At the GGA-PBEsol level, the point defect Cl_F (4-fold site) in Na2ScAgF6 (R3) (1 in 24) shows a calculated widest gap near the Fermi level of 2.833 eV and a calculated gap between filled and empty levels of 2.833 eV. According to DSH, the point defect Rh_Ga in Ga2Te5 (I4/m) (1 in 8) has a calculated widest gap near the Fermi level of 1.137 eV and a calculated gap between filled and empty levels of 1.137 eV. In the lab, Ga2Te5 (I4/m) shows a smallest direct gap of 1.36 eV (film, optical absorption corrected for scattering). According to HSE06 hybrid DFT, InAl2BP4 (Pm) has a calculated widest gap near the Fermi level of 1.274 eV and a calculated gap between filled and empty levels of 1.274 eV. At the SCAN0 level, the point defect Na_Ag in chalcopyrite AgInS2 (10% Na) shows a calculated widest gap near the Fermi level of 2.596 eV and a calculated gap between filled and empty levels of 2.596 eV. In the lab, undoped AgInS2 (chalcopyrite, I-42d) shows a band gap of 1.9 eV (298 K, low-temperature form). At the GW (G0W0@PBEsol) level, Y3ScO6 (R-3) shows a calculated widest gap near the Fermi level of 5.986 eV and a calculated gap between filled and empty levels of 5.986 eV. At the r²SCAN0 level, BN (F-43m) shows a calculated widest gap near the Fermi level of 6.867 eV and a calculated gap between filled and empty levels of 6.867 eV. Experimentally, BN (F-43m) has a band gap of 6.4 eV (cubic). At the r2SCAN meta-GGA level, the point defect P_Cd in hexagonal CdTe (1 in 18) (remark: doubtful: the cell's symmetry or starting geometry may have kept it from a lower structure) shows a calculated widest gap near the Fermi level of 0.817 eV and a calculated gap between filled and empty levels of 0.000 eV. In experiments on CdTe (P63mc), the band gap is 1.47 eV (film, UV-Vis absorption). At the HSE06 hybrid DFT level, CuInAl4O8 (F-43m) (remark: doubtful) shows a calculated widest gap near the Fermi level of 1.626 eV. According to r2SCAN meta-GGA, ordered Mg0.25Cd0.75Te (Pm) has a calculated widest gap near the Fermi level of 1.581 eV and a calculated gap between filled and empty levels of 1.581 eV. According to evGW@r²SCAN, the point defect As_Sb⁰ (next to 4 Ga) in ordered Ga0.75Al0.25As0.5Sb0.5 (Pm) (32-atom cell) has a calculated widest gap near the Fermi level of 0.575 eV and a calculated gap between filled and empty levels of 0.575 eV. At the DD-r²SCANH level, CsAgPbF6 (P312) shows a calculated widest gap near the Fermi level of 6.944 eV and a calculated gap between filled and empty levels of 6.944 eV. According to DD-r²SCANH, a neutral In vacancy (site 1 of 2) in CaIn2SnO6 (R3) (30-atom cell) (remark: doubtful: the cell, or its vacuum, may be too small for this result) has a calculated widest gap near the Fermi level of 2.648 eV, a calculated gap between filled and empty levels of 2.648 eV and a largest spin moment on one atom of 0.860 μB. At the HSE06 hybrid DFT level, the point defect Li_i⁰ in YF3 (P-3c1) (24-atom cell) (remark: doubtful: a hybrid seldom loses a moment, so this one has probably kept a false state from its start) shows a calculated widest gap near the Fermi level of 9.777 eV, a calculated gap between filled and empty levels of 0.000 eV, a net spin moment of the cell of 0.000 μB and a largest spin moment on one atom of 0.000 μB. According to DD-RSH-CAM, Ge3Si2C3 (Fmm2) has a calculated widest gap near the Fermi level of 0.820 eV and a calculated gap between filled and empty levels of 0.820 eV. At the HSE06 hybrid DFT level, the point defect Sb_Ge (5-fold site) in Na2Cu3Ge4O12 (P-1) (1 in 8) (remark: not the ground state; doubtful: the cells may differ in a second way, such as a distortion that only some of them made, so their differences needn't come from the stated change) shows a calculated widest gap near the Fermi level of 0.908 eV and a calculated gap between filled and empty levels of 0.521 eV. At the GGA-PBEsol level, a neutral Sc vacancy (6-fold site) in CaMgSc4O8 (R3m) (28-atom cell) shows a calculated widest gap near the Fermi level of 3.140 eV and a calculated gap between filled and empty levels of 0.236 eV. According to SCAN0, chalcopyrite ZnSnAs2 (I-42d) has a calculated widest gap near the Fermi level of 1.289 eV and a calculated gap between filled and empty levels of 1.289 eV. As measured, ZnSnAs2 (I-42d) has a band gap of 0.73 eV (chalcopyrite, at Γ). According to HSE06 hybrid DFT, the point defect Be_Al⁰ in Be4CoAl (F-43m) (48-atom cell) has a calculated widest gap near the Fermi level of 0.544 eV and a calculated gap between filled and empty levels of 0.000 eV. At the HSE06 hybrid DFT level, a neutral Sr vacancy (next to 2 S and 4 Se) in Sr4SSe3 (P2/c) (32-atom cell) (remark: doubtful: the moment doesn't fit the electron count, so bands are partly filled on this k-mesh) shows a calculated widest gap near the Fermi level of 2.963 eV, a calculated gap between filled and empty levels of 0.000 eV, a net spin moment of the cell of 0.500 μB and a largest spin moment on one atom of 0.281 μB. According to N12, the point defect B_Ge in BaSrGeS4 (P2_1/m) (25% B) has a calculated widest gap near the Fermi level of 2.408 eV and a calculated gap between filled and empty levels of 0.000 eV. At the DD-RSH-CAM level, the point defect Pt_Zn (site 2 of 3) in Zn3Mo2O9 (P2_1/m) (1 in 6) shows a calculated widest gap near the Fermi level of 5.050 eV and a calculated gap between filled and empty levels of 5.050 eV. At the GW (G0W0@r²SCAN) level, ordered W0.5Mo0.5S0.5Se1.5 (Pmm2) shows a calculated widest gap near the Fermi level of 1.247 eV and a calculated gap between filled and empty levels of 1.247 eV. According to GGA-PBEsol, the point defect Se_O (site 1 of 2) in SiO2 (Ibam) (8.33% Se) has a calculated widest gap near the Fermi level of 3.795 eV and a calculated gap between filled and empty levels of 3.795 eV. Experimentally, undoped SiO2 (phase not stated) has a band gap of 9.0 eV (300 K). At the HSE03 level, MgSnFeF6 (C2) (remark: doubtful) shows a calculated widest gap near the Fermi level of 3.441 eV. At the HSE06 hybrid DFT level, the point defect Fe_V in zircon-type LuVO4 (I4_1/amd) (1 in 6) shows a calculated widest gap near the Fermi level of 2.396 eV, a calculated gap between filled and empty levels of 2.396 eV, a net spin moment of the cell of 3 μB and a largest spin moment on one atom of 2.321 μB. In the lab, undoped LuVO4 (I41/amd) shows a band gap of 3.8 eV (single crystal). At the DD-PBE0 level, the point defect S_Br in ordered LiCl0.5Br0.5 (P-4m2) (1 in 8) shows a calculated widest gap near the Fermi level of 3.835 eV, a calculated gap between filled and empty levels of 3.312 eV, a net spin moment of the cell of 1 μB and a largest spin moment on one atom of 0.513 μB. At the HSE06 hybrid DFT level, Sn substituting for Bi (site 1 of 3) in Bi4Se3O4 (Amm2) (25% Sn) shows a calculated widest gap near the Fermi level of 0.273 eV and a calculated gap between filled and empty levels of 0.000 eV. According to HSE06 hybrid DFT, the point defect Bi_S in SrLa2S2F4 (I4/mmm) (1 in 8) has a calculated widest gap near the Fermi level of 0.929 eV, a calculated gap between filled and empty levels of 0.929 eV, a net spin moment of the cell of 1 μB and a largest spin moment on one atom of 0.431 μB. At the DFT-LDA level, the point defect Na_Pb (site 1 of 3) in Pb6Se5Te (P-3m1) (1 in 18) shows a calculated widest gap near the Fermi level of 0.524 eV and a calculated gap between filled and empty levels of 0.000 eV. According to GGA-PBEsol, the point defect V_Li⁰ in Li2RhO2F (P-3m1) (54-atom cell) has a calculated widest gap near the Fermi level of 1.574 eV and a calculated gap between filled and empty levels of 0.000 eV. According to DD-RSH-CAM, Ir substituting for Li (3-fold site) in Li2O (Pnma) (6.25% Ir) has a calculated widest gap near the Fermi level of 5.808 eV and a calculated gap between filled and empty levels of 5.808 eV. Experimentally, undoped Li2O (Fm-3m) has a band gap of 8.0 eV. According to vdW-DF-cx, the point defect P_O (site 2 of 4) in hexagonal SrAl2O4 (P6_3) (1 in 24) has a calculated widest gap near the Fermi level of 2.139 eV and a calculated gap between filled and empty levels of 0.836 eV. As measured, undoped SrAl2O4 (P21) has a band gap of 6.5 eV.